Calculated properties

Task: estimate the DFT-r2SCAN result for a (11-23) slab of rhombohedral PmAg3Te3 in R-3 (remark: 4f levels left out).
Answer: ionization energy 5.07 eV

Task: estimate the r²SCAN+rVV10 result for a (101) slab of tetragonal AgCd2AlSe4 in I-42m.
Answer: ionization energy 5.81 eV

Q: What does r²SCAN+rVV10 give for a (0001) slab of rhombohedral InGeSe3 in R-3?
A: The ionization energy is 6.13 eV.

Task: estimate the DFT-r2SCAN result for a (110) slab of orthorhombic NiIn2O4 in Imma.
Answer: ionization energy 4.90 eV

Q: What does DFT-r2SCAN give for the (0001) surface of RbPt2S3 in R-3m?
A: The ionization energy is 3.18 eV.

Q: What does DFT-r2SCAN give for a (110) slab of orthorhombic ZnIn2SnN4 in Pmn2_1?
A: The ionization energy is 5.50 eV.

Q: What does DFT-r2SCAN give for a (0001) slab of rhombohedral GaSiTe in R-3m?
A: The ionization energy is 5.27 eV.

Task: estimate the DFT-r2SCAN result for a (001) slab of tetragonal CuGa2AsTe2 in I-4m2.
Answer: ionization energy 4.66 eV

As measured, SrZn2P2 (P-3m1) has an ionisation energy of 5 eV (powder, photoelectron yield spectroscopy).
Task: estimate the DFT-r2SCAN result for the (10-11) surface of SrZn2P2 in P-3m1.
Answer: ionization energy 3.74 eV

Task: estimate the DFT-r2SCAN result for a (110) slab of alpha-MnMoO4.
Answer: ionization energy 5.37 eV

Task: estimate the r²SCAN+rVV10 result for a (100) slab of orthorhombic MgSiN2.
Answer: ionization energy 4.95 eV

Task: estimate the DFT-r2SCAN result for a (101) slab of tetragonal Cd2GeS4 in I-42m.
Answer: ionization energy 6.60 eV

Task: estimate the r²SCAN+rVV10 result for the (0001) surface of BiAlTeO6 in P-31c.
Answer: ionization energy 5.41 eV

Task: estimate the DFT-r2SCAN result for a (010) slab of orthorhombic Li3AsO4 in Pmn2_1.
Answer: ionization energy 6.62 eV

Task: estimate the r²SCAN+rVV10 result for a (001) slab of orthorhombic HgIn2Se3 in Pmma.
Answer: ionization energy 4.91 eV

Q: What does DFT-r2SCAN give for a (110) slab of orthorhombic CuHg2InS4 in Pmn2_1?
A: The ionization energy is 5.36 eV.

Q: What does r²SCAN+rVV10 give for a (11-20) slab of trigonal AlSiCN in P3m1?
A: The ionization energy is 5.40 eV.

Q: What does r²SCAN+rVV10 give for a (001) slab of tetragonal Ba6Hf5S16 in I4/mmm?
A: The ionization energy is 4.28 eV.

Q: What does DFT-r2SCAN give for a (110) slab of monoclinic RbYP2O7 in P2_1/c?
A: The ionization energy is 6.39 eV.

Q: What does DFT-r2SCAN give for a (111) slab of monoclinic Sr2LaSbO6 in P2_1/c?
A: The ionization energy is 5.52 eV.

Task: estimate the DFT-r2SCAN result for the (110) surface of chalcopyrite AgGaSe2 in I-42d.
Answer: ionization energy 5.93 eV

Task: estimate the DFT-r2SCAN result for the (012) surface of SrPbO3 in P-1.
Answer: ionization energy 4.52 eV

Q: What does r²SCAN+rVV10 give for a (10-14) slab of rhombohedral MgTiN2 in R-3m?
A: The ionization energy is 4.35 eV.

Q: What does DFT-r2SCAN give for a (100) slab of monoclinic TmAgMo2O8 in P2/c (remark: 4f levels left out)?
A: The ionization energy is 6.21 eV.

Q: What does DFT-r2SCAN give for a (10-14) slab of rhombohedral KNaCl2 in R-3m?
A: The ionization energy is 6.66 eV.

Task: estimate the DFT-r2SCAN result for a (110) slab of chalcopyrite ZnSnAs2 in I-42d.
Answer: ionization energy 5.08 eV

Q: What does r²SCAN+rVV10 give for a (001) slab of beta-GeSe2 in P2_1/c?
A: The ionization energy is 6.04 eV.

Task: estimate the r²SCAN+rVV10 result for a (110) slab of tetragonal Ba2ZnN2 in I4/mmm.
Answer: ionization energy 2.71 eV

Q: What does DFT-r2SCAN give for a (301) slab of rutile GeO2?
A: The ionization energy is 7.86 eV.

Q: What does r²SCAN+U give for a (11-20) slab of rhombohedral CaTiMo(AsO4)3 in R3c?
A: The ionization energy is 6.72 eV.

Q: What does r²SCAN+rVV10 give for a (1-11) slab of triclinic TaSb7F40 in P-1?
A: The ionization energy is 10.84 eV.

Task: estimate the DFT-r2SCAN result for a (20-1) slab of monoclinic K2Cu2HfSe4 in C2/m.
Answer: ionization energy 3.27 eV